First-principles data

TiNb5CN5 [P3m1], at 8 GPa
functional: r2SCAN meta-GGA
volume per atom: 10.4 Å3/atom

zinc-blende CdSe [F-43m]
functional: DFT-LDA
volume per atom: 27.2 Å3/atom
measured: CdSe (P63mc): volume 28.05 Å³/atom (diffraction)

hexagonal NbSi₂, -3.6% biaxial strain in the (0001) plane
functional: r2SCAN meta-GGA
volume per atom: 13.7 Å3/atom
measured: unstrained NbSi2 (P6222): volume 14.60 Å³/atom (diffraction)

LiAg7 [Fm-3m]
functional: DFT-LDA
volume per atom: 15.7 Å3/atom

AuAg3In2 [P-6m2]
functional: MACE-MPA-0 (machine-learned potential)
volume per atom: 19.8 Å3/atom

Ba₂SbVO₆ [I4/mmm, #139]
functional: PBE+U
volume per atom: 13.8 Å3/atom

Mn2HgSeTe2 [P3m1]
functional: SevenNet-0 (machine-learned potential)
remark: not the ground state
volume per atom: 31.1 Å3/atom

HgInO₂ [P4mm, #99]
functional: PBE+D3(BJ)
volume per atom: 16.3 Å3/atom

zinc blende GaSb, -0.75% biaxial strain in the (110) plane
functional: PET-OMat-S+D3(BJ) (machine-learned potential)
volume per atom: 28.5 Å3/atom

Ta₆CN₂ [C2/m, #12], +2.4% biaxial strain in the (001) plane
functional: DFT (PBEsol)
volume per atom: 13.6 Å3/atom

BaPSe₃ [P2₁/c, #14], -0.8% uniaxial strain along [001]
functional: PET-OMat-S (machine-learned potential)
volume per atom: 30.3 Å3/atom
measured: unstrained BaPSe3 (P21/c): volume 28.68 Å³/atom (diffraction)

rock salt NaF
functional: PBE+D3
volume per atom: 12.7 Å3/atom
measured: volume 12.49 Å³/atom (341 K, diffraction)

BiScO3 [R3c], -1.5% biaxial strain in the (0001) plane
functional: PET-MAD-S 1.6 (machine-learned potential)
volume per atom: 13.4 Å3/atom
measured: unstrained BiScO3 (C2): volume 13.73 Å³/atom (diffraction)

RhCo [P6̄m2, #187]
functional: MACE-MPA-0 (machine-learned potential)
volume per atom: 12.9 Å3/atom

LaCoCu12 [Fm-3c]
functional: DFT (PBE)
volume per atom: 13.9 Å3/atom

monoclinic ZrO₂, -0.8% biaxial strain in the (010) plane
functional: rigid-ion Morse (force field)
volume per atom: 11.7 Å3/atom
measured: unstrained ZrO2 (P21/c): volume 11.73 Å³/atom (298 K, diffraction)